Relaxed structures from a DFT study of interstitial Pd in BeO (P63mc)

They can include metastable forms and reference structures, such as a clean host or a free molecule. Learned potentials proposed many of the starting structures, and made any amorphous part.

A periodic cell (Be52O52Pd, charge +2), relaxed in r2SCAN with forces of up to 0.28 eV/Å left:
105
Lattice="6.7271 6.991 0 -2.6908 9.3213 0 4.0363 2.3303 8.741" pbc="T T T"
Be 0.05 6.215 0.025
Be 1.36 8.526 0
Be 4.067 8.472 0.023
Be 5.398 10.843 0.028
Be 2.741 10.755 0.138
Be 4.151 13.196 0.126
Be 1.292 13.207 0.218
O 1.352 3.858 1.632
O 2.71 6.188 1.634
O 5.385 6.185 1.627
O -1.33 8.532 1.646
O 4.052 8.507 1.65
O 6.729 8.532 1.622
O 0.019 10.874 1.625
O 0.024 6.197 1.663
O 1.353 8.529 1.654
O 2.712 10.799 1.745
O 5.385 10.854 1.652
O 4.091 13.202 1.726
O 4.023 3.873 1.755
Be 1.366 5.405 2.147
Be 2.708 7.747 2.147
Be -1.337 10.109 2.132
Be 2.674 3.08 2.218
Be 4.053 5.434 2.2
Be 5.399 7.742 2.165
Be 0.013 7.753 2.155
Be 1.342 10.091 2.185
Be 4.062 10.051 2.22
Be 6.728 10.078 2.172
Be 2.72 12.393 2.222
Be 5.397 12.395 2.19
Be 4.035 14.747 2.173
O 2.682 3.094 3.849
O 1.353 5.42 3.809
O 4.029 5.423 3.836
O 2.696 7.749 3.807
O 5.386 7.752 3.817
O 8.072 7.803 3.753
O 1.338 10.114 3.824
O 6.725 10.1 3.822
O 5.361 12.394 3.826
O 3.991 14.738 3.779
O 0.013 7.75 3.87
O 4.044 10.071 3.855
O 2.69 12.409 3.86
Be 2.72 6.184 4.248
Be 1.383 8.614 4.225
Be 6.676 13.125 4.215
Be 5.306 15.573 4.209
Be 5.362 6.213 4.339
Be 6.716 8.553 4.326
Be -0.014 10.867 4.343
Be 4.021 13.201 4.342
Be 1.343 3.852 4.359
Be 4.033 3.86 4.365
Be 4.059 8.533 4.36
Be 5.377 10.848 4.373
Be 2.704 10.87 4.372
O 4.991 15.745 5.73
Be 1.207 7.064 5.756
O 1.5 8.542 5.945
O 4.015 3.878 6.021
O 5.254 6.224 6.005
O 2.559 6.263 6.011
O 4.081 8.565 6.02
O 6.673 8.609 5.996
O 8.082 10.805 6.02
O 2.694 10.881 6.026
O 5.375 10.892 6.025
O 6.789 13.077 5.95
O 4.038 13.227 6.006
O 6.724 17.816 6.004
Be 2.706 3.052 6.549
Be 6.563 5.451 6.467
Be 5.386 7.778 6.546
Be 7.985 7.872 6.457
Be 2.69 12.425 6.55
Be 4.009 5.404 6.563
Be 1.371 10.106 6.552
Be 4.051 10.121 6.556
Be 6.696 10.099 6.561
Be 5.359 12.411 6.556
Be 2.866 7.859 6.656
Be 8.065 12.213 6.661
Pd 6.218 15.034 6.966
O 4.032 5.418 8.187
O 6.77 5.437 8.183
O 5.403 7.75 8.198
O 8.1 7.682 8.176
O 2.75 7.754 8.229
O 9.435 10.041 8.19
O 4.056 10.089 8.207
O 6.742 10.067 8.21
O 2.709 12.417 8.195
O 5.42 12.425 8.206
O 8.095 12.359 8.231
O 8.095 17.033 8.201
Be 4.042 3.855 8.73
Be 5.371 6.206 8.733
Be 6.728 8.522 8.732
Be 9.446 8.502 8.733
Be 2.711 10.864 8.736
Be 4.056 13.186 8.732
O 6.887 14.646 8.662

A periodic cell (Be52O52Pd, charge +2), relaxed in r2SCAN with forces of up to 0.26 eV/Å left:
105
Lattice="6.7271 6.991 0 -2.6908 9.3213 0 4.0363 2.3303 8.741" pbc="T T T"
Be -0.043 1.554 0.015
Be 1.298 3.874 0.016
Be -0.034 6.209 0.011
Be 5.384 6.228 0.013
Be -1.376 8.526 0.01
Be 4.017 8.531 -0.001
Be 5.356 10.868 0.012
Be 4.04 13.213 0.003
Be 2.723 10.845 0.056
Be 1.355 13.261 0.088
Be -0.142 10.774 0.182
O 1.329 3.873 1.645
O -0.021 6.202 1.635
O 2.665 6.212 1.619
O 4.015 8.542 1.631
O 6.711 8.542 1.648
O 1.338 8.555 1.616
O 5.363 10.873 1.649
O 4.014 13.208 1.643
O 4.035 3.887 1.67
O 5.364 6.216 1.653
O -1.365 8.533 1.659
O -0.021 10.849 1.718
O 2.674 10.88 1.654
Be 0.006 7.753 2.143
Be 2.676 3.114 2.205
Be 1.328 5.427 2.167
Be 3.998 5.442 2.166
Be 2.681 7.762 2.165
Be 5.358 7.783 2.161
Be -1.384 10.087 2.201
Be 1.347 10.086 2.209
Be 4.023 10.091 2.178
Be 6.711 10.091 2.176
Be 2.683 12.433 2.206
Be 5.364 12.421 2.174
Be 4.013 14.764 2.173
O 2.685 3.113 3.835
O 1.31 5.418 3.811
O 3.961 5.423 3.783
O 0.05 7.745 3.776
O 2.692 7.756 3.81
O 5.354 7.797 3.8
O 8.077 7.782 3.821
O 1.353 10.103 3.838
O 4.015 10.107 3.813
O 6.723 10.082 3.822
O 5.369 12.419 3.836
O 2.691 12.451 3.85
O 4.026 14.78 3.878
Be 5.2 6.269 4.249
Be 6.717 8.533 4.325
Be 1.387 8.552 4.342
Be 4.004 8.571 4.346
Be 5.373 10.832 4.312
Be 6.723 13.196 4.316
Be 5.521 15.572 4.255
Be 1.334 3.874 4.358
Be 4.019 3.895 4.367
Be 2.627 6.206 4.353
Be 0.018 10.9 4.36
Be 2.69 10.895 4.371
Be 4.038 13.199 4.359
O 4.857 6.405 5.909
O 5.844 15.68 5.923
O 4.036 3.922 6.027
O 2.552 6.207 6.015
O 6.732 8.439 6.006
O 1.452 8.574 5.999
O 3.968 8.633 6.007
O 9.486 8.625 6.015
O 5.398 10.781 5.981
O 8.048 10.849 6.02
O 2.7 10.928 6.024
O 6.687 13.194 6.014
Pd 6.677 6.135 6.145
O 4.117 13.14 6.078
Be 5.442 12.241 6.385
Be 2.696 7.765 6.546
Be 1.386 10.128 6.543
Be 6.739 10.052 6.549
Be 6.942 14.756 6.507
Be 2.705 3.139 6.556
Be 3.859 5.424 6.579
Be 5.2 7.88 6.577
Be 8.247 7.855 6.581
Be 3.994 10.126 6.551
Be 8.024 12.394 6.559
Be 2.671 12.453 6.578
Be 4.973 13.866 7.381
O 4.005 5.431 8.21
O 2.664 7.756 8.202
O 5.348 7.754 8.186
O 8.076 7.764 8.204
O 4.014 10.104 8.201
O 6.7 10.088 8.179
O 9.398 10.099 8.207
O 2.652 12.42 8.231
O 8.037 12.414 8.206
O 5.34 12.481 8.166
O 6.646 14.703 8.15
O 8.054 17.074 8.202
O 6.754 5.365 8.35
Be 6.701 8.539 8.731
Be 5.359 10.832 8.735

A periodic cell (Be52O52Pd, charge +2, net moment 2 μB), relaxed in r2SCAN with forces of up to 0.31 eV/Å left:
105
Lattice="6.7271 6.991 0 -2.6908 9.3213 0 4.0363 2.3303 8.741" pbc="T T T"
Be 0.041 6.212 0.027
Be 1.358 8.528 0.004
Be 4.059 8.482 0.031
Be 5.395 10.843 0.035
Be 2.729 10.787 0.143
Be 4.114 13.197 0.133
Be 1.323 13.195 0.169
O 1.348 3.865 1.638
O 2.709 6.191 1.641
O 5.39 6.188 1.628
O -1.329 8.537 1.648
O 6.727 8.534 1.63
O 0.018 10.878 1.624
O 4.012 3.88 1.737
O 0.019 6.197 1.671
O 1.349 8.527 1.663
O 4.051 8.507 1.661
O 5.38 10.85 1.658
O 4.097 13.212 1.733
O 2.708 10.793 1.751
Be 1.366 5.408 2.14
Be 2.706 7.745 2.142
Be 0.004 7.755 2.148
Be -1.337 10.112 2.139
Be 2.677 3.089 2.211
Be 4.062 5.425 2.183
Be 5.4 7.741 2.174
Be 1.338 10.098 2.179
Be 4.054 10.05 2.227
Be 6.728 10.079 2.176
Be 2.713 12.4 2.199
Be 5.385 12.39 2.187
Be 4.041 14.751 2.179
O 1.358 5.43 3.819
O 4.053 5.414 3.827
O 2.689 7.735 3.823
O 5.385 7.752 3.83
O 8.072 7.805 3.761
O 1.336 10.123 3.822
O 6.724 10.104 3.828
O 5.352 12.385 3.824
O 4 14.739 3.787
O 2.679 3.098 3.85
O 0.019 7.742 3.879
O 4.042 10.064 3.866
O 2.691 12.411 3.851
Be 2.761 6.154 4.213
Be 1.375 8.634 4.19
Be 6.653 13.111 4.188
Be 6.717 8.555 4.345
Be -0.02 10.873 4.348
Be 4.015 13.204 4.343
Be 5.283 15.59 4.255
Be 1.342 3.847 4.373
Be 4.038 3.851 4.363
Be 5.376 6.212 4.357
Be 4.062 8.532 4.375
Be 5.374 10.842 4.379
Be 2.706 10.878 4.368
Be 1.291 7.005 5.541
O 4.955 15.772 5.766
O 1.502 8.516 5.923
O 6.811 13.068 5.925
O 4.019 3.872 6.02
O 2.587 6.246 6.004
O 5.249 6.217 6.015
O 4.063 8.557 6.033
O 6.668 8.622 6.01
O 8.084 10.817 6.032
O 2.693 10.875 6.024
O 5.369 10.893 6.031
O 4.04 13.229 6.007
O 6.72 17.817 6.007
Be 6.58 5.469 6.493
Be 7.972 7.858 6.494
Be 2.705 3.055 6.558
Be 4.015 5.394 6.568
Be 5.384 7.776 6.553
Be 1.371 10.13 6.557
Be 4.046 10.114 6.565
Be 6.695 10.105 6.569
Be 2.691 12.426 6.553
Be 5.341 12.399 6.561
Be 2.85 7.83 6.674
Be 8.077 12.235 6.672
Pd 6.371 14.948 6.835
O 4.029 5.418 8.193
O 6.764 5.434 8.179
O 8.093 7.707 8.184
O 2.728 7.753 8.241
O 5.396 7.751 8.205
O 4.054 10.087 8.214
O 6.738 10.076 8.217
O 9.43 10.055 8.198
O 2.706 12.418 8.195
O 5.42 12.424 8.203
O 8.087 12.376 8.239
O 8.094 17.038 8.197
Be 4.041 3.857 8.736
Be 5.38 6.202 8.735
Be 6.734 8.521 8.733
Be 9.438 8.508 8.731
Be 2.71 10.867 8.738
Be 4.054 13.194 8.728
O 6.828 14.681 8.696

A periodic cell (Be52O52Pd, charge +1, net moment 1 μB), relaxed in r2SCAN with forces of up to 0.30 eV/Å left:
105
Lattice="6.7271 6.991 0 -2.6908 9.3213 0 4.0363 2.3303 8.741" pbc="T T T"
Be -0.037 1.592 0.017
Be 3.998 8.516 0
Be 2.688 10.925 0.001
Be 1.536 3.8 0.082
Be 5.189 10.794 0.085
Pd -0.003 6.721 0.324
O 4.048 3.896 1.642
O 2.672 6.202 1.649
O 5.393 6.229 1.643
O 4.015 8.537 1.65
O 6.713 8.579 1.641
O 0.004 10.888 1.638
O 4.064 13.212 1.643
O 1.377 3.874 1.662
O -1.336 8.579 1.65
O 1.333 8.559 1.653
O 2.695 10.892 1.651
O 5.348 10.866 1.669
Be 2.725 3.098 2.205
Be 4.048 5.445 2.171
O 0.003 6.101 2.161
Be 2.671 7.763 2.179
Be 5.373 7.778 2.178
Be -1.341 10.128 2.183
Be 1.342 10.119 2.177
Be 4.003 10.08 2.209
Be 6.728 10.114 2.197
Be 2.7 12.448 2.179
Be 4.053 14.772 2.177
Be 1.388 5.391 2.312
Be -0.006 7.816 2.339
Be 5.338 12.395 2.312
O 2.702 3.104 3.836
O 4.048 5.445 3.816
O 2.68 7.77 3.839
O 5.384 7.78 3.831
O 8.073 7.786 3.824
O 1.338 10.114 3.811
O 4.025 10.086 3.844
O 6.738 10.117 3.819
O 2.685 12.452 3.816
O 4.049 14.767 3.825
O 1.406 5.403 3.932
O -0.008 7.822 3.919
O 5.317 12.409 3.927
Be 4.036 3.888 4.345
Be 5.395 6.21 4.32
Be 6.744 8.57 4.333
Be 2.67 10.902 4.332
Be 1.363 3.871 4.401
Be 2.71 6.209 4.363
Be 4.03 8.541 4.35
Be 1.339 8.584 4.367
Be 0.003 10.883 4.365
Be 5.386 10.873 4.373
Be 4.016 13.215 4.394
Be 6.727 13.2 4.363
Be 5.367 15.565 4.394
O 2.651 10.92 5.943
O 4.025 3.902 6.006
O 2.701 6.214 5.998
O 5.388 6.202 5.97
O 1.327 8.589 6
O 6.76 8.566 5.977
O 9.418 8.564 6.016
O 5.427 10.889 5.972
O 8.077 10.87 6.036
O 4.029 13.221 6.033
O 6.739 13.229 6.022
O 5.37 15.559 6.034
O 4.038 8.536 6.055
Be 4.04 5.421 6.439
Be 2.599 7.779 6.421
Be 5.48 7.768 6.405
Be 4.032 10.207 6.447
Be 1.349 10.14 6.529
Be 6.727 10.108 6.536
Be 8.057 12.423 6.538
Be 2.683 12.459 6.541
Be 5.395 12.451 6.538
Be 4.052 14.759 6.548
Be 6.718 14.779 6.547
Be 2.686 3.117 6.551
Be 8.093 7.787 6.553
O 4.018 10.622 7.936
Be 4.038 7.21 8.007
O 2.543 7.604 8.084
O 5.535 7.593 8.07
O 6.794 5.418 8.204
O 4.03 5.601 8.196
O 8.099 7.795 8.206
O 6.693 10.088 8.192
O 9.415 10.135 8.207
O 8.02 12.38 8.206
O 5.433 12.527 8.199
O 2.626 12.576 8.2
O 6.746 14.802 8.203
O 8.098 17.129 8.187
Be 6.744 8.545 8.734
Be 9.431 8.568 8.737
Be 2.658 11.029 8.687
Be 5.404 11.003 8.68
Be 4.06 13.217 8.73
Be 5.425 15.559 8.736
Be 8.069 15.571 8.732

A periodic cell (Be52O52Pd), relaxed in r2SCAN with forces of up to 0.44 eV/Å left:
105
Lattice="6.7271 6.991 0 -2.6908 9.3213 0 4.0363 2.3303 8.741" pbc="T T T"
Be -0.002 6.22 0.002
Be 2.745 6.307 0.007
Be -1.344 8.537 -0.001
Be -0.034 10.877 0.003
Be 1.424 13.218 0.013
Be 4.041 13.224 0.004
Be 1.668 4.073 0.089
Be -0.086 1.392 0.153
Be 5.168 10.911 0.17
O -0.485 2.852 0.285
O 1.385 3.918 1.634
O -0.019 6.215 1.647
O -1.331 8.507 1.647
O 1.332 8.55 1.636
O 4.037 8.577 1.647
O -0.033 10.858 1.647
O 2.627 10.876 1.641
O 4.003 13.243 1.647
O 4.029 3.891 1.679
O 2.698 6.24 1.676
O 5.342 6.194 1.673
O 6.742 8.336 1.802
O 5.184 11.015 1.817
Be 6.634 10.063 1.892
Be 2.658 3.076 2.168
Be 1.307 5.445 2.166
Be 4.017 5.433 2.171
Be 0.002 7.757 2.177
Be 2.687 7.813 2.154
Be 5.351 7.753 2.217
Be -1.337 10.033 2.237
Be 1.311 10.101 2.176
Be 3.967 10.124 2.243
Be 2.696 12.419 2.159
Be 5.332 12.492 2.243
Be 4.032 14.765 2.165
O 2.636 3.064 3.785
O 1.279 5.434 3.784
O 0.001 7.769 3.835
O 2.661 7.81 3.794
O 5.339 7.787 3.834
O 1.323 10.104 3.835
O 6.694 10.102 3.8
O 2.7 12.397 3.796
O 4.045 14.758 3.803
O 4.003 5.423 3.922
O 8.073 7.737 3.873
O 3.992 10.086 3.877
O 5.35 12.467 3.877
Be 4.011 3.688 4.235
Be 2.511 6.308 4.236
Be 1.282 3.865 4.318
Be 5.479 6.282 4.298
Be 6.719 8.58 4.33
Be 5.371 10.873 4.338
Be 1.322 8.568 4.374
Be 4.013 8.551 4.383
Be -0.031 10.844 4.379
Be 2.677 10.856 4.391
Be 4.013 13.213 4.377
Be 6.68 13.216 4.379
Be 5.391 15.527 4.383
Be 3.821 5.307 5.542
O 3.968 3.757 5.839
O 2.544 6.236 5.839
O 5.551 6.321 5.869
O 1.351 8.55 6.022
O 4.028 8.54 6.027
O 9.402 8.524 6.016
O 6.746 8.591 6.008
O 2.675 10.881 6.031
O 5.362 10.883 6.015
O 8.056 10.887 5.991
O 3.992 13.22 6.022
O 6.68 13.215 6.017
O 5.413 15.533 6.024
Be 2.646 3.077 6.537
Be 5.416 7.837 6.531
Be 8.067 7.77 6.545
Be 6.719 10.127 6.543
Be 5.342 12.429 6.547
Be 8.011 12.431 6.534
Be 4.08 14.764 6.545
Be 2.693 7.747 6.561
Be 1.337 10.098 6.56
Be 4.022 10.107 6.553
Be 2.644 12.45 6.56
Be 6.738 14.764 6.56
Pd 4.38 5.728 7.426
O 6.864 5.454 8.233
O 2.669 7.771 8.225
O 8.076 7.768 8.213
O 5.473 7.901 8.232
O 9.375 10.029 8.181
O 4.026 10.101 8.199
O 6.739 10.149 8.204
O 2.65 12.423 8.217
O 5.331 12.43 8.194
O 7.972 12.461 8.176
O 6.752 14.77 8.212
O 8.065 17.092 8.21
Be 9.401 8.523 8.737
Be 5.368 10.886 8.725
Be 8.091 10.922 8.729
Be 6.66 13.207 8.727

A periodic cell (Be52O52Pd), relaxed in r2SCAN with forces of up to 0.27 eV/Å left:
105
Lattice="6.7271 6.991 0 -2.6908 9.3213 0 4.0363 2.3303 8.741" pbc="T T T"
Be 0.038 1.578 0.028
Be 1.36 3.891 0.001
Be -0.019 6.192 0.005
Be -1.298 8.535 0.035
Be 1.37 8.523 0.003
Be 4.049 8.529 0.009
Be 0.002 10.845 0.015
Be 2.699 10.856 0.003
Be 4.027 13.19 0.015
O 3.911 5.353 0.088
Be 2.624 6.21 0.125
Be 1.32 13.126 0.127
Be 5.47 6.269 0.162
O 1.352 3.888 1.644
O 1.347 8.53 1.642
O 2.705 10.838 1.65
O 5.374 10.861 1.646
O -0.028 6.186 1.653
O 5.435 6.233 1.741
O -1.33 8.529 1.704
O 4.025 8.527 1.659
O 6.745 8.549 1.699
O -0.019 10.838 1.683
O 4.018 13.169 1.663
O 2.593 6.253 1.774
O 1.349 13.077 1.764
Be 4.004 5.403 2.105
Be 2.672 3.084 2.207
Be 1.314 5.428 2.23
Be 0.029 7.732 2.161
Be 2.673 7.771 2.229
Be 5.362 7.768 2.189
Be -1.353 10.073 2.192
Be 1.361 10.067 2.166
Be 4.039 10.074 2.188
Be 6.731 10.126 2.157
Be 2.69 12.369 2.232
Be 5.363 12.409 2.189
Be 4.029 14.711 2.188
O 2.66 3.115 3.808
O 4.017 5.417 3.826
O 0.034 7.704 3.798
O 5.318 7.749 3.8
O 1.374 10.049 3.783
O 4.048 10.077 3.844
O 6.709 10.141 3.794
O 5.368 12.417 3.848
O 3.99 14.683 3.802
O 1.328 5.408 3.869
O 2.678 7.76 3.866
O 2.683 12.378 3.874
O 8.022 7.72 3.96
Be 6.535 8.659 4.229
Be 5.387 15.291 4.229
Be 5.336 6.178 4.334
Be 0.113 10.916 4.312
Be 1.348 3.87 4.382
Be 4.033 3.881 4.377
Be 2.685 6.193 4.37
Be 1.344 8.526 4.371
Be 3.995 8.531 4.392
Be 2.705 10.84 4.396
Be 5.368 10.884 4.389
Be 4.009 13.148 4.396
Be 6.734 13.157 4.396
Be 7.557 7.467 5.528
O 6.486 8.573 5.83
O 0.456 11.11 5.786
O 5.283 15.288 5.828
O 4.097 3.963 6.041
O 2.685 6.204 6.03
O 5.387 6.22 6.008
O 1.329 8.535 6.015
O 3.981 8.525 6.038
O 2.807 10.845 6.047
O 8.096 10.847 6.025
O 5.419 10.864 6.035
O 4.027 13.142 6.039
O 6.736 13.18 6.036
Be 1.459 10.101 6.55
Be 2.773 3.154 6.551
Be 4.043 5.459 6.567
Be 2.657 7.749 6.563
Be 5.3 7.761 6.562
Be 4.088 10.079 6.58
Be 6.76 10.051 6.558
Be 2.702 12.401 6.569
Be 5.393 12.402 6.571
Be 8.075 12.407 6.563
Be 3.992 14.668 6.563
Be 6.701 14.759 6.555
Pd 8.62 7.98 7.045
O 6.725 5.4 8.213
O 4.052 5.451 8.223
O 2.673 7.75 8.211
O 5.365 7.766 8.204
O 4.066 10.079 8.232
O 6.742 10.062 8.216
O 2.705 12.413 8.234
O 5.388 12.409 8.223
O 8.073 12.411 8.209
O 6.706 14.743 8.219
O 9.479 10.151 8.281
O 8.156 17.085 8.287
Be 9.413 13.194 8.74

A periodic cell (Be52O52Pd, charge -1, net moment 1 μB), relaxed in r2SCAN with forces of up to 0.18 eV/Å left:
105
Lattice="6.7271 6.991 0 -2.6908 9.3213 0 4.0363 2.3303 8.741" pbc="T T T"
Be 2.67 6.248 0.035
Be 0.008 10.815 0.047
Be 5.362 10.859 0.009
Be 1.364 13.167 0.026
Be -0.06 6.246 0.065
O 1.342 3.889 1.649
O 2.657 6.243 1.622
O 5.372 6.212 1.587
O 1.327 8.532 1.634
O 6.752 8.547 1.586
O -1.334 8.558 1.565
O 3.981 8.558 1.561
O 2.67 10.856 1.628
O 4.004 13.138 1.558
O 1.347 13.168 1.615
O -0.057 6.221 1.681
O 0.004 10.843 1.655
O 5.362 10.856 1.65
Be 3.976 5.405 2.149
Be 5.355 7.814 2.105
Be -1.352 10.084 2.127
Be 4.059 14.705 2.09
Be 2.682 3.093 2.188
Be 1.319 5.442 2.197
Be -0.023 7.768 2.19
Be 2.682 7.771 2.166
Be 1.34 10.079 2.183
Be 4.015 10.082 2.188
Be 6.725 10.095 2.169
Be 2.675 12.412 2.163
Be 5.338 12.412 2.212
O 3.602 5.194 3.639
O 5.33 8.223 3.584
O 4.432 14.461 3.553
O 2.646 3.017 3.834
O 1.25 5.45 3.839
O 0.056 7.782 3.84
O 2.677 7.777 3.81
O 8.086 7.754 3.766
O 1.334 10.085 3.831
O 3.958 10.149 3.837
O 6.768 10.122 3.828
O 2.658 12.414 3.805
O 5.377 12.324 3.85
Be 6.695 8.545 4.2
Be 5.348 15.491 4.213
Be 1.346 3.891 4.339
Be 3.999 3.875 4.339
Be 2.653 6.2 4.337
Pd 5.318 6.15 4.283
Be 4.027 8.553 4.329
Be -0.021 10.841 4.337
Be 5.369 10.827 4.34
Be 2.658 10.893 4.349
Be 4.018 13.194 4.33
Be 6.673 13.19 4.344
Be 1.354 8.538 4.354
Be 6.583 6.905 5.644
O 4.023 3.884 6.022
O 2.671 6.211 6.021
O 1.326 8.539 6.018
O 9.416 8.536 6.019
O 4.005 8.561 6.041
O 5.377 10.833 6.013
O 2.668 10.875 6.012
O 8.062 10.865 6.01
O 4.039 13.161 6.043
O 6.695 13.201 6.014
O 6.721 8.472 6.059
O 5.321 15.557 6.073
Be 2.69 3.121 6.54
Be 4.053 5.458 6.535
Be 2.669 7.755 6.543
Be 1.347 10.09 6.543
Be 4.008 10.109 6.546
Be 6.722 10.104 6.539
Be 2.667 12.418 6.536
Be 5.38 12.384 6.545
Be 8.06 12.427 6.535
Be 6.727 14.735 6.54
O 5.486 6.285 6.623
Be 8.17 7.816 6.654
Be 5.225 7.863 6.77
Be 4.033 14.573 6.759
O 3.983 5.42 8.236
O 2.685 7.756 8.191
O 8.056 7.757 8.229
O 4.014 10.104 8.192
O 6.714 10.094 8.169
O 9.403 10.091 8.178
O 2.684 12.43 8.176
O 5.38 12.393 8.197
O 8.054 12.43 8.178
O 6.72 14.735 8.167
O 8.06 17.077 8.178
O 6.783 5.35 8.327
O 5.333 7.865 8.339
Be 4.028 3.887 8.718
Be 5.365 6.208 8.714
Be 9.417 8.548 8.736
Be 2.68 10.884 8.703
Be 5.367 10.859 8.736
Be 8.05 10.881 8.699
Be 6.716 13.183 8.731
Be 8.059 15.503 8.703

A periodic cell (Be52O52Pd, charge -1, net moment 1 μB), relaxed in r2SCAN with forces of up to 0.32 eV/Å left:
105
Lattice="6.7271 6.991 0 -2.6908 9.3213 0 4.0363 2.3303 8.741" pbc="T T T"
Be -0.022 1.535 0.018
Be 5.381 6.204 0.029
Be -1.35 8.553 0.017
Be 1.344 8.552 0.003
Be -0.011 10.872 0.025
Be 4.012 13.214 0.01
O 1.221 3.529 1.436
O -0.353 6.299 1.449
O 3.202 6.532 1.446
O 4 3.894 1.638
O 1.364 8.548 1.648
O 5.452 10.949 1.63
Be 0.211 4.794 1.692
O 5.492 6.192 1.674
O 6.699 8.447 1.677
O -1.317 8.555 1.665
O 4.11 8.688 1.664
O 0.012 10.857 1.667
O 2.69 10.895 1.655
O 3.924 13.218 1.674
Be 2.633 3.145 2.173
Be 4.108 5.469 2.185
Be 0.033 7.718 2.175
Be 5.363 7.737 2.189
Be 2.766 7.841 2.181
Be -1.327 10.07 2.196
Be 1.343 10.097 2.185
Be 4.044 10.16 2.193
Be 2.614 12.437 2.192
Be 4.071 14.776 2.206
Be 6.723 9.897 2.265
Be 5.202 12.543 2.264
Pd 1.761 5.653 2.496
O 2.658 3.103 3.842
O -0.001 7.757 3.842
O 1.341 10.101 3.837
O 4.043 10.142 3.841
O 2.651 12.435 3.846
O 4.09 5.448 3.886
O 2.733 7.832 3.877
O 5.377 7.76 3.855
O 8.073 7.76 3.85
O 6.699 10.037 3.879
O 5.315 12.46 3.876
O 4.049 14.761 3.859
Be 1.315 3.87 4.433
Be 3.999 3.894 4.378
Be 5.398 6.219 4.398
Be 1.35 8.544 4.368
Be 6.718 8.508 4.414
Be 4.057 8.58 4.386
Be -0.004 10.877 4.375
Be 2.673 10.888 4.372
Be 5.381 10.896 4.386
Be 3.983 13.217 4.409
Be 5.394 15.531 4.378
Be 2.725 6.258 4.467
Be 6.683 13.218 4.457
O 1.307 5.443 4.563
O 4.006 3.872 6.026
O 5.398 6.215 6.043
O 1.331 8.546 6.017
O 6.711 8.523 6.045
O 9.427 8.526 6.023
O 4.05 8.586 6.034
O 2.677 10.884 6.019
O 5.38 10.904 6.019
O 3.985 13.205 6.039
O 5.375 15.548 6.014
O 2.787 6.285 6.101
O 8.065 10.754 6.115
O 6.598 13.276 6.128
Be 8.05 12.426 6.34
Be 2.689 7.797 6.549
Be 4.038 10.137 6.539
Be 4.048 14.758 6.546
Be 2.675 3.074 6.595
Be 4.037 5.429 6.551
Be 5.374 7.767 6.571
Be 8.075 7.761 6.553
Be 1.342 10.091 6.558
Be 6.711 10.089 6.58
Be 2.656 12.433 6.568
Be 5.341 12.449 6.601
Be 6.702 14.781 6.594
O 3.992 5.396 8.157
O 6.747 5.419 8.17
O 8.092 7.747 8.166
O 2.64 7.774 8.157
O 5.349 7.757 8.219
O 4.027 10.142 8.168
O 6.693 10.132 8.183
O 9.409 10.076 8.239
O 2.672 12.433 8.22
O 5.354 12.432 8.238
O 8.051 12.438 8.188
O 6.715 14.78 8.232
O 8.079 17.089 8.211
Be 5.377 6.126 8.632
Be 3.961 8.604 8.634
Be 9.377 13.197 8.623
Be 6.778 8.586 8.735
Be 8.062 10.903 8.735
Be 6.725 13.208 8.718
Be 5.368 15.546 8.737

A periodic cell (Be52O52Pd, charge -2), relaxed in r2SCAN with forces of up to 0.14 eV/Å left:
105
Lattice="6.7271 6.991 0 -2.6908 9.3213 0 4.0363 2.3303 8.741" pbc="T T T"
Be -0.003 1.527 0.003
Be 1.359 3.887 0.025
Be 1.354 8.535 0.05
Be -1.374 8.552 0.045
Be 4.068 8.556 0.034
Be -0.002 10.842 0.025
Be 4.032 13.173 0.003
Be -0.032 6.235 0.114
Be 2.711 6.236 0.097
O 4.029 3.846 1.638
O 5.394 6.137 1.594
O 4.058 8.547 1.642
O 6.73 8.512 1.629
O 2.662 10.869 1.617
O 5.393 10.864 1.627
O 4.026 13.154 1.641
O 1.383 3.837 1.668
O 2.755 6.246 1.726
O -1.351 8.533 1.66
O 1.35 8.526 1.684
O -0.005 10.838 1.668
O -0.061 6.23 1.758
Be 5.394 7.691 2.129
Be 4.019 10.111 2.134
Be 6.761 10.086 2.139
Be 2.693 3.07 2.205
Be 1.357 5.437 2.157
Be 4.036 5.398 2.179
Be -0.008 7.761 2.244
Be -1.365 10.078 2.228
Be 1.337 10.077 2.206
Be 2.679 12.409 2.188
Be 4.057 14.703 2.163
Be 2.727 7.775 2.25
Be 5.372 12.387 2.253
O 5.388 7.545 3.674
O 6.838 10.148 3.707
O 3.918 10.167 3.698
O 2.698 3.067 3.847
O 1.363 5.442 3.829
O 3.987 5.355 3.774
O 8.071 7.726 3.832
O 1.323 10.083 3.846
O 2.675 12.424 3.835
O 4.107 14.656 3.759
O 0.012 7.748 3.867
O 2.704 7.772 3.852
O 5.391 12.356 3.87
Be 5.397 6.053 4.241
Be 1.371 3.894 4.338
Be 2.715 6.233 4.34
Be 5.383 10.53 4.339
Be 4.022 3.853 4.385
Be 1.371 8.523 4.389
Be 4.259 8.668 4.361
Be 6.484 8.663 4.361
Be -0.049 10.834 4.384
Be 2.656 10.876 4.353
Be 4.075 13.128 4.383
Be 6.719 13.155 4.362
Be 5.368 15.52 4.353
O 5.4 5.619 5.722
Be 5.378 9.189 5.823
O 3.968 3.797 6.039
O 2.712 6.237 6.006
O 1.299 8.525 6.039
O 3.764 8.816 6.023
O 7.002 8.805 6.008
O 2.62 10.94 6.03
O 8.135 10.963 6.028
O 4.104 13.066 6.045
O 6.733 13.179 6.035
O 5.367 15.501 6.008
O 6.733 17.821 6.039
O 5.401 10.802 6.178
Be 4.044 5.388 6.524
Be 1.32 10.078 6.548
Be 8.116 12.476 6.548
Be 4.04 14.671 6.527
Be 6.707 14.745 6.54
Be 2.685 3.061 6.554
Be 2.704 7.794 6.565
Be 8.04 7.754 6.56
Be 2.665 12.447 6.551
Be 5.412 12.38 6.586
Pd 5.383 7.327 6.729
Be 3.851 10.215 6.691
Be 6.918 10.206 6.68
O 4.023 5.383 8.231
O 6.743 5.364 8.23
O 8.058 7.739 8.226
O 2.692 7.766 8.233
O 9.407 10.062 8.212
O 2.684 12.413 8.213
O 5.392 12.404 8.238
O 8.084 12.436 8.209
O 6.721 14.743 8.197
O 8.077 17.063 8.206
O 4.003 10.125 8.287
O 6.768 10.122 8.277
O 5.373 7.864 8.678
Be 9.41 8.497 8.724
Be 6.721 13.2 8.736
Be 9.44 13.202 8.738
Be 5.364 15.501 8.737
